According to HSE06, monoclinic Al2As4Ca3 (C2/c, #15) has a computed least direct gap of 1.73 eV, a density of 3.60 g/cm³ and an energy above competing phases of -20 meV/atom. As measured, Al2As4Ca3 (C2/c) has a density of 3.71 g/cm³ (X-ray density, X-ray diffraction).
According to HSE06, rhombohedral ordered SnSe0.5S0.5 (R3m, #160) has a computed least direct gap of 0.36 eV, a density of 5.44 g/cm³ and an energy above competing phases of 69 meV/atom.
At the r2SCANh level, monoclinic MgO7W2 (P2_1/m, #11) shows a computed least direct gap of 4.26 eV, a computed band gap with spin-orbit coupling of 4.07 eV, a density of 6.08 g/cm³ and an energy above competing phases of 104 meV/atom.
At the HSE06 level, cubic Li3N3U (Pm-3m, #221) shows a computed least direct gap of 1.01 eV.
According to HSE06, monoclinic CH2ClF (P2_1, #4) has a computed least direct gap of 7.74 eV.
According to HSE06, AlTa3O3N4 (Amm2) has a computed least direct gap of 2.54 eV and a computed band gap with spin-orbit coupling of 2.54 eV.
At the HSE06 level, tetragonal O4VY (I4_1/amd, #141) shows a computed least direct gap of 4.49 eV and a computed band gap with spin-orbit coupling of 4.49 eV. Measurements on it find an optical gap of 3.7 eV (powder, 295 K, inflection point of the photoluminescence excitation edge) and a band gap of 3.8 eV.
At the PBEsol level, tetragonal GeIr2TeZr2 (P-4m2, #115) shows a computed least direct gap of 0.99 eV.
At the HSE06 level, trigonal Ba2O9PbTe3 (P3, #143) shows a computed least direct gap of 3.14 eV and a computed band gap with spin-orbit coupling of 2.71 eV.
At the HSE06 level, monoclinic P8Si7 (C2/m, #12) shows a computed least direct gap of 2.11 eV, a density of 1.58 g/cm³ and an energy above competing phases of 3 meV/atom.
According to HSE06, CsBaVSe4 (Pnma) has a computed least direct gap of 2.15 eV.
At the r2SCAN+D4 level, trigonal GaGeSe (P-3m1, #164) shows a computed least direct gap of 0.76 eV.
At the HSE06 level, PbCO3 (R32) shows a computed least direct gap of 5.09 eV. Experiment gives PbCO3 (Pnma) a band gap of 4.4 eV.
According to HSE06, tetragonal Gd2PbS4 (I-42d, #122) has a computed least direct gap of 3.09 eV, a density of 6.91 g/cm³ and an energy above competing phases of 55 meV/atom.
At the HSE06 level, tetragonal GaO2Tl (I-42d, #122) shows a computed least direct gap of 3.46 eV and a computed band gap with spin-orbit coupling of 3.16 eV.
According to r²SCAN, monoclinic Cu2SiS3 (Cc) has a computed least direct gap of 1.61 eV. Experiment gives it a band gap of 2.56 eV (powder).